At the PBEsol with its own U and V level, Cr2O3 (R-3c) (on the r2SCAN+U structure) shows a Cr spin moment of 2.46 μ_B. In the lab, it shows an ordered moment of 2.76 μB (for Cr, extrapolated to 0 K). At the B3LYP level, chromium monoarsenide (CrAs) (Pnma) shows a Cr spin moment of 3.06 μ_B and an As spin moment of 0.00 μ_B. In the lab, it shows an ordered moment of 1.7 μB (MnP type, for Cr, double-helical magnetic order). At the r²SCAN level, chromium tetraphosphide (CrP4) (C2/c) shows a Cr spin moment of 1.49 μ_B. At the BEEF-vdW level, ZnCr2Se4 (Fd-3m) shows a Cr spin moment of 2.93 μ_B. In the lab, ZnCr2Se4 (Fd-3m) shows an ordered moment of 3.04 μB (for Cr, at 1.5 K, by neutron diffraction, on a powder). At the AM05 level, orthorhombic samarium orthochromite (remark: 4f moments left out) shows a Cr spin moment of 2.18 μ_B. At the BEEF-vdW level, Cr3C2 (Pnma) shows a Cr spin moment of 0.00 μ_B and a C spin moment of 0.00 μ_B. According to optB88-vdW, NaCrSi2O6 (C2/c) has a Cr spin moment of 2.35 μ_B. In experiments on it, the ordered moment is 2.3 μB (for Cr). According to optB88-vdW, chromium heminitride (Cr2N) (P-31m) has a Cr spin moment of 0.91 μ_B. At the RPBE level, CrS (C2/c) shows a Cr spin moment of 3.17 μ_B. Experimentally, CrS (C2/c) has an ordered moment of 3.4 μB (for Cr, 77 K). At the r²SCAN level, Cr3B4 (Immm) shows a Cr spin moment of 1.48 μ_B. According to B3LYP, Cr5Ge3 (I4/mcm) has a Cr spin moment of 3.54 μ_B. At the PBE+D3 level, TlCr5Se8 (C2/m) (remark: D3 may have made this false) shows a Cr spin moment of 2.71 μ_B.